Computed values

compound, symmetry, system, experiment, functional, remark, result
δ-hafnium mononitride, -, "C_N defect, site fraction 1/16", -, PET-MAD-S 1.6 (machine-learned potential), -, energy of substitution 1.1 eV
LaYRh6B2, P4/mmm, -, -, PBE, doubtful, mean density of states in a window of roughly ±0.4 eV centred on E_F 0.567 states/eV per atom
Al2NiCo, "P4/mmm, tetragonal", -, -, r²SCAN, -, cell parameter a 2.825 Å; lattice parameter c 5.754 Å; ρ 6.203 g/cc; mean nearest-neighbour distance 2.457 Å; shortest interatomic distance 2.451 Å
PdPtSi, "I-4m2, tetragonal", -, -, PET-OMAD-S (machine-learned potential), doubtful, formation enthalpy -0.7 eV/atom
AlSc7N8, "Cmmm, orthorhombic", "neutral v_Sc defect (site 1 of 3), supercell size: 32 atoms", -, r²SCAN, "doubtful: the moment doesn't fit the electron count, so bands are partly filled on this k-mesh", net spin magnetic moment per cell 1.518 μ_B; largest local spin magnetic moment μ_spin 0.197 μ_B
InScF6, "R-3, rhombohedral", -, -, PET-OMat-S (machine-learned potential), -, ΔH_mix relative to InF3 (R-3c) and ScF3 (R-3c) 1.948 meV per atom
InB2N3, "Cmc21, orthorhombic", -, -, PBEsol, -, cell parameter a 2.779 Å; unit-cell parameter b 16.16 Å; lattice parameter c 4.424 Å
Zn6SeS2Te3, "P31m, trigonal", -, -, PET-MAD-S 1.6 (machine-learned potential), -, compression modulus 56 GPa
PbSnS2, Amm2, "(010) surface, 4.1 Å film", -, r²SCAN, -, electron affinity (EA) 3.5 eV
Zr4CN3, "R-3m, rhombohedral", "neutral v_C defect, 32-atom supercell, referenced to the pure elements", -, MACE-MPA-0 (machine-learned potential), -, E_form 2.0 eV
Bi4S3Te3, Cm, "sheet, 1 layer", -, PBE+D3(BJ), -, cleavage energy E_cl 0.4 J/m²
Sb4Se3Te3, "C2/m, monoclinic", "(010) surface, 6.2 Å thin film", -, PBEsol+D3(BJ), doubtful: it includes the strain energy of another functional's geometry, E_surf 0.8 J/m²
Ga12Ir3Co, "Amm2, orthorhombic", -, -, LDA, doubtful: it includes the strain energy of another functional's geometry, ΔH_mix relative to IrGa3 (P42/mnm) and CoGa3 (P42/mnm) -1.383 meV per atom
PdNi2Sb4, "C2/m, monoclinic", -, -, PET-OMat-S (machine-learned potential), -, formation enthalpy -0.2 eV/atom
rock-salt cadmium(II) oxide, -, -, volume 12.95 Å³/atom (diffraction), PBEsol, -, mean atomic volume 13 Å³/atom
Au3Pd, "I4/mmm, tetragonal", -, -, PBEsol, -, cell parameter a 4.062 Å; lattice parameter c 7.910 Å; ρ 17.75 g/cc; mean nearest-neighbour distance 2.835 Å; shortest interatomic distance 2.835 Å
ZnMgO2, "Pmn21, orthorhombic", "(100) surface, 5.0 Å thin film", "ZnMgO2 (alloy, P63mc): band gap 4.5 eV (film)", PBE0@PBE, -, calculated smallest direct gap 4.711 eV
AlGaIn2O6, "R3, rhombohedral", "neutral In_Al defect, 40-atom supercell, referenced to the pure elements", -, WC, doubtful: it includes the strain energy of another functional's geometry, E_form 4.7 eV
Na3In, I4/mmm, "neutral In vacancy, 32-atom cell, Na-rich", -, PET-OMat-S (machine-learned potential), -, E_form 0.1 eV
GST124 (GeSb2Te4), "R3m, rhombohedral", "two-dimensional (2D) nanosheet, number of layers: 1", -, LDA, -, calculated VBM–CBM gap 0.4 eV
ZnMg3SiGeO8, "P3m1, trigonal", "neutral v_O defect (site 3 of 4), 28-atom supercell, referenced to the pure elements", -, PBEsol, -, E_form 5.9 eV
NbTa3N4, "C2, monoclinic", -, -, r²SCAN, -, hole effective mass (harmonic mean over directions) 0.185 m_e; ΔH_mix relative to NbN (I41md) and TaN (I41md) -2.665 meV per atom
NaCl-type tin monoselenide, -, -, "SnSe (Pnma): formation enthalpy -86.4 kJ/mol, or -0.448 eV/atom", LDA, -, formation enthalpy -0.4 eV/atom
In2Ga3AsN4, P1, -, -, r²SCAN, -, hole effective mass (harmonic mean over directions) 0.170 m_e; ΔH_mix relative to In2Ga3As5 (C2) and In2Ga3N5 (C2) 126.5 meV per atom
Al4HfBa, "R3m, rhombohedral", "neutral Ba_i defect, biaxial ε_∥ = +1% on (111), 24 atoms/cell", -, r²SCAN, -, mean density of states in a window of roughly ±0.4 eV centred on E_F 0.505 states/eV per atom
ScTaO4, P-1, -, -, HSE06, -, calculated VBM–CBM gap 5.1 eV
CoNi2, P-3m1, "(0001) surface, 18.0 Å film", -, LDA, -, magnetic moment 1.0 μB per atom
AuBe5-type Ni5Hf, -, "neutral C_i defect, supercell size: 24 atoms", -, PBEsol, -, mean density of states in a window of roughly ±0.4 eV centred on E_F 0.940 states/eV per atom
Na5KSb2, "P3m1, trigonal", -, -, PET-OMAD-S (machine-learned potential), -, polycrystalline shear modulus in the Voigt-Reuss-Hill approximation 11.04 GPa; Hill-averaged Young's modulus 27.44 GPa; largest normal-mode wavenumber at the simulation cell's Brillouin-zone center 183.4 cm^-1; ΔH_mix relative to Na3Sb (P63/mmc) and K3Sb (P63/mmc) 4.101 meV per atom; Poisson's ratio (Voigt–Reuss–Hill average) 0.242; longitudinal sound speed in the polycrystalline material 3.487 km s⁻¹
AlIn2AsSb2, "P3m1, trigonal", "(11-20) surface, 4.5 Å thin film", -, PBE, -, E_surf 0.3 J/m²
Ni3Al4, C2/m, "(001) surface, 4.5 Å film", -, PBEsol, -, E_surf 1.6 J/m²
w-boron nitride, "P63mc, hexagonal", -, BN (F-43m): volume 5.91 Å³/atom (diffraction), PBE, -, mean atomic volume 6 Å³/atom